Computed values

According to DFT (LDA), the Mo-Ir-Rh compound Mo4IrRh3 (I4/mmm, No. 139) has a D(E) averaged from about 0.4 eV below to about 0.4 eV above EF of 0.651 states/eV per atom. According to PET-OMAD-S (machine-learned potential), the Y-Cu-Ga compound YCu4Ga (Cmmm, No. 65) has a Voigt–Reuss–Hill shear modulus of 49.81 GPa, a Young's modulus (Voigt–Reuss–Hill average) of 130.1 GPa, a VRH Poisson's ratio of 0.305, a longitudinal sound speed in the polycrystalline material of 4.784 km/s, a vt (polycrystal) of 2.532 km/s and a θD^el of 343.9 K. At the optB88-vdW level, Al5N2As3 (R3m) shows a D(E) averaged from about 0.2 eV below to about 0.2 eV above EF of 0.088 states/eV per atom. At the DFT-HSE06 level, Cs2PtP2 (cesium platinum phosphide) (Cmcm, No. 63) (remark: doubtful: it includes the strain energy of another functional's geometry) shows a formation enthalpy of -0.65 eV per atom. At the HSE12s level, LaMo2Ga2C (lanthanum molybdenum gallium carbide) (P4/mmm, No. 123) shows a D(E) averaged from about 0.2 eV below to about 0.2 eV above EF of 0.344 states/eV per atom, a Voigt–Reuss–Hill shear modulus of 110.2 GPa, a Young's modulus (Voigt–Reuss–Hill average) of 268.6 GPa, an elastic stiffness coefficient c11 of 382.7 GPa, an elastic stiffness coefficient c12 of 72.04 GPa and an elastic stiffness coefficient c13 of 81.02 GPa. At the DFT-HSE06 level, Re6AlGe (rhenium aluminum germanide) (Pm-3, No. 200) shows a bulk modulus K of 326 GPa. At the DFT (LDA) level, InGa5P6 (R3) shows a formation enthalpy of -0.37 eV per atom. At the DFT-r2SCAN level, SrSbO3 (R-3) shows a cell volume per atom of 14.4 Å³/atom. At the DFT-HSE06 level, Sc2InO (scandium indium oxide) (R-3m, No. 166) shows a θD^el of 476.5 K. At the PET-OMAD-S (machine-learned potential) level, W2SnP (tungsten tin phosphide) (P4mm, No. 99) shows a formation enthalpy of -0.01 eV per atom. At the EAM (force field) level, the Ti-Co-Cu compound Ti4Co3Cu (Pmmm, No. 47) (under +3% shear between [100] and [010]) (remark: without LO-TO splitting) shows an ω_max(Γ) of 309 cm^-1. According to WC, ordered CdS0.2Te0.2Se0.6 (P1, No. 1) (remark: doubtful: it includes the strain energy of another functional's geometry) has a mixing energy relative to Cd5STe4 and Cd5SSe4 in the I-4 structure of 4.037 meV atom⁻¹. At the DFT-r2SCAN level, the Ta-W compound Ta2W5 (R-3m, No. 166) shows a D(E) averaged from about 0.2 eV below to about 0.2 eV above EF of 0.357 states/eV per atom. At the DFT (LDA) level, the Rb-Li-Bi compound RbLi2Bi (R3m, No. 160) (remark: doubtful: it includes the strain energy of another functional's geometry) shows a formation enthalpy of -0.51 eV per atom. At the DFT-HSE06 level, the Nb-Ti compound NbTi2 (Fd-3m, No. 227) shows a D(E) averaged from about 0.2 eV below to about 0.2 eV above EF of 0.720 states/eV per atom, a degree of spin polarisation around EF of -59.61 % and a largest on-site spin moment of 0.986 μB. At the SG4 level, baddeleyite-type TaNO ((010)-plane biaxial strain: +1.6%) shows an average high-frequency dielectric constant of 8.810 and a mean long-wavelength refractive index of 2.968. As measured, BaMg2Ge2 (I4/mmm) has a volume of 24.71 Å³/atom (diffraction). According to r2SCAN+SOC, BaMg2Ge2 (barium magnesium germanide) (I4/mmm, No. 139) has a cell volume per atom of 24.7 Å³/atom. According to PBEsol+DMFT, the Mn-Ru-Ni-Al compound MnRuNiAl (F-43m, No. 216) has a maximum PM-phase persistent d-shell moment of 3.394 μB and a maximum short-time (τ = 0) d-shell moment of 3.595 μB. According to MS0, the Ti-Ta-Mo-Ru compound TiTaMoRu (P4mm, No. 99) has a D(E) averaged from about 0.2 eV below to about 0.2 eV above EF of 0.702 states/eV per atom and a mean Fermi speed of 4.253 10⁵ m/s. According to BLYP+D3(BJ), BeCd3S4 (beryllium cadmium sulfide) (P-43m, No. 215) ((001)-plane biaxial strain: +0.5%) (remark: without LO-TO splitting) has an ω_max(Γ) of 481 cm^-1. At the BEEF-vdW level, Ru4Cu3NiP4 (ruthenium copper nickel phosphide) (P-43m, No. 215) (at the lattice parameters of Ru4NiPd3P4) (remark: doubtful) shows a D(E) averaged from about 0.4 eV below to about 0.4 eV above EF of 0.487 states/eV per atom. According to DFT-r2SCAN, Li2ZnSnSeTe3 (Cm) (remark: without LO-TO splitting) has an ω_max(Γ) of 351 cm^-1. At the PET-OMAD-S (machine-learned potential) level, cubic perovskite BaMoO3 (uniaxially strained by -1% along [111]) shows an energy relative to the unstrained structure of 0.813 meV atom⁻¹ and an applied uniaxial stress (σ > 0 for tension) of -2.048 GPa. At the DFT-HSE06 level, the Ni-Ag-In compound NiAgIn2 (P-3m1, No. 164) shows a calculated electronic band gap of 0.00 eV.